First-principles data

MACE-MPA-0 (machine-learned potential) run on Hf3MoAl2N2 [P3m1] finished: average volume per atom = 15.0 Å³/atom
DFT (PBEsol) run on BeTe (beryllium telluride) [#216] finished: average volume per atom = 22.0 Å³/atom
DFT (PBEsol) run on delta′-NbN [P63/mmc] finished: average volume per atom = 10.4 Å³/atom; vs observed: volume = 10.55 Å³/atom (diffraction)
PET-OMAD-S (machine-learned potential) run on 3R-copper aluminum oxide, +0.5% equibiaxial strain in (0001) finished: average volume per atom = 10.0 Å³/atom; vs observed: unstrained CuAlO2 (R-3m): volume = 10.04 Å³/atom (diffraction)
r2SCAN meta-GGA run on ordered Si0.5Sn0.5 [#187] finished: average volume per atom = 27.1 Å³/atom
DFT (PBEsol) run on wurtzite zinc oxide [#186] finished: average volume per atom = 11.8 Å³/atom; vs observed: volume = 11.90 Å³/atom (298 K, diffraction)
DFT (PBE) run on rock-salt zirconium nitride, -3% equibiaxial strain in (001) finished: average volume per atom = 11.6 Å³/atom; vs observed: unstrained ZrN (Fm-3m): volume = 11.99 Å³/atom (diffraction)
DFT (PBEsol) run on B2 cesium iodide finished: average volume per atom = 45.7 Å³/atom; vs observed: volume = 47.62 Å³/atom (diffraction)